Simulation summary

crystal & symmetry & case & experiment & method & cell volume per atom [Å³/atom] \\
\hline
ZrMo₃Te₈ & No. 6 & external pressure of 2 GPa & - & rVV10 & 26.1 \\
rock salt strontium sulfide & No. 225 & - & volume = 27.27 Å³/atom (diffraction) & PBE+D3(BJ) & 27.2 \\
PtPdTe₂S₂ & No. 6 & biaxially strained by +0.8% in the (001) plane & - & rev-vdW-DF2 & 20.9 \\
AlSbSeTe₂ & No. 160 & - & - & DFT (LDA) & 26.7 \\